| Compound | Space group | System | Method | Remark | Electron work function [eV] | experimental value |
|---|---|---|---|---|---|---|
| Ru | P63/mmc | (0 1 -1 12) surface, unreconstructed, vicinal to (0001) | LDA on rescaled PBEsol geometries | not checked against measurements | 5.18 | - |
| NiAl | No. 221 | crystal surface cut parallel to the (5 1̄ 1) plane, unreconstructed, vicinal to Al-ended (100), lowest-energy edge termination in PBEsol at midway chemical potentials, whose least coordinated atom is Al with 7 neighbours, with 1 fewer Al atom per period than the crystal and its terraces would have | LDA on rescaled PBEsol geometries | not checked against measurements | 4.32 | - |
| CoSi2 | - | (110) surface, fluorite structure, unreconstructed, terrace ending in a whole Si-Co-Si layer, vicinal to (111), third lowest-energy edge termination in PBEsol at midway chemical potentials, whose least coordinated atom is Co with 4 neighbours, with 1 fewer Si atom per period than the crystal and its terraces would have | LDA on rescaled PBEsol geometries | not checked against measurements | 4.68 | - |
| pseudomorphic Cu overlayer on Co(0001) at 1 ML coverage | - | - | r2SCAN+rVV10 | the added element's arrangement is assumed | 5.11 | - |
| W(110) with Ge in a quarter of its top layer | - | - | PBEsol | the added element's arrangement is assumed | 4.71 | - |
| Cu | No. 225 | crystal surface cut parallel to the (5 1̄ 1) plane, unreconstructed, vicinal to (100) | LDA on rescaled PBEsol geometries | not checked against measurements | 4.83 | - |
| Nb | Im-3m | (110) surface, unreconstructed | PBEsol | not checked against measurements | 4.62 | work function 4.63 eV ((110) face) |
| two layers of pseudomorphic Cu on Rh(111) | - | - | r2SCAN+rVV10 | the slab's magnetism may be an artefact; the added element's arrangement is assumed | 4.60 | - |
| Ir | No. 225 | (354) surface, unreconstructed, vicinal to (111) | r2SCAN+rVV10 on rescaled PBEsol geometries | not checked against measurements | 5.36 | Ir (fcc, Fm-3m): work function 5.27 eV (298 K) |
| Al₃Ta | No. 139 | (103) surface, outer planes as cut: Al/Ta/Al/Al at depths of 0.0/0.6/1.1/1.7 Å, axes: 3.8 × 3.8 × 8.6 Å | rev-vdW-DF2 | not checked against measurements | 4.54 | Al3Ta (phase not stated): work function 3 eV (1500 K, approximate) |
| NiSi₂ | - | (112) surface, fluorite structure, unreconstructed, terrace ending in a whole Si-Ni-Si layer, vicinal to (111), lowest-energy edge termination in PBEsol at midway chemical potentials, whose least coordinated atom is Si with 5 neighbours, stoichiometric | r2SCAN+rVV10 on rescaled PBEsol geometries | not checked against measurements | 4.96 | - |
| Pd₂Si | No. 189 | (202̄1) surface, outer planes as cut: Si/Pd/Pd/Pd at depths of 0.0/0.1/0.7/1.4 Å | r2SCAN+rVV10//rev-vdW-DF2 | not checked against measurements; the surface reconstructs far from this termination | 4.71 | Pd2Si (P-62m): work function 5.1 eV |
| pseudomorphic double layer of tungsten on the (110) surface of molybdenum | - | - | r2SCAN+rVV10 | the added element's arrangement is assumed | 4.96 | - |
| NbAl₃ | No. 139 | (211) surface, outer planes as cut: Nb/Al/Al/Al at depths of 0.0/0.4/0.8/1.3 Å, axes: 3.8 × 3.8 × 8.6 Å | r2SCAN+rVV10//rev-vdW-DF2 | not checked against measurements | 3.71 | - |
| NiSi | Pnma | (111) surface, outer planes as cut: Ni/Si/Ni/Ni at depths of 0.0/0.2/1.0/1.2 Å, axes: 5.2 × 3.4 × 5.6 Å | RPBE//rev-vdW-DF2 | not checked against measurements; the surface reconstructs far from this termination | 4.58 | NiSi (Pnma): work function 4.82 eV |
| TiSi | No. 62 | (101) surface, outer planes as cut: TiSi/Ti/Ti/TiSi at depths of 0.0/1.0/1.4/2.4 Å, axes: 6.5 × 3.6 × 5.0 Å | r2SCAN+rVV10//rev-vdW-DF2 | not checked against measurements | 4.19 | - |
| Au(111) under 1.5% of biaxial tension | - | - | RPBE | - | 4.91 | - |
| VAl₃ | No. 139 | (213) surface, outer planes as cut: Al/Al/Al/V at depths of 0.0/0.4/0.7/1.1 Å, axes: 3.8 × 3.8 × 8.3 Å | rev-vdW-DF2 | not checked against measurements | 4.56 | - |
| ScSi | No. 63 | (021) surface, outer planes as cut: Sc/Sc/Si/Si at depths of 0.0/0.2/1.3/1.8 Å, axes: 4.0 × 9.9 × 3.7 Å | RPBE//rev-vdW-DF2 | not checked against measurements | 3.07 | - |
| WAl₅ | No. 182 | (101̄1) surface, outer planes as cut: Al/Al/Al/W at depths of 0.0/0.3/0.7/1.0 Å | rev-vdW-DF2 | not checked against measurements; the surface reconstructs far from this termination | 4.42 | - |
| TiSi₂ | No. 70 | (010) surface, outer planes as cut: Ti/Si/Si/Ti at depths of 0.0/0.7/1.4/2.1 Å, axes: 4.8 × 8.3 × 8.5 Å | r2SCAN+rVV10//rev-vdW-DF2 | not checked against measurements | 3.28 | TiSi2 (Fddd): work function 4 eV (approximate mid-value of reported values) |
| Al₃Sc | - | (221) surface, L12 structure, unreconstructed, vicinal to (111), second lowest-energy edge termination in PBEsol at midway chemical potentials, whose least coordinated atom is Al with 7 neighbours, with 0.33 fewer Sc atoms per period than the crystal and its terraces would have | r2SCAN+rVV10 on rescaled PBEsol geometries | not checked against measurements | 4.22 | - |
| Ni2Si | Pnma | (010) surface, axes: 5.0 × 3.7 × 7.0 Å | r2SCAN+rVV10//rev-vdW-DF2 | not checked against measurements | 5.05 | Ni2Si (Pnma): work function 4.94 eV |
| RuAl | No. 221 | (111) surface, outer planes as cut: Al/Ru/Al/Ru at depths of 0.0/0.9/1.7/2.6 Å | rev-vdW-DF2 | not checked against measurements | 4.67 | - |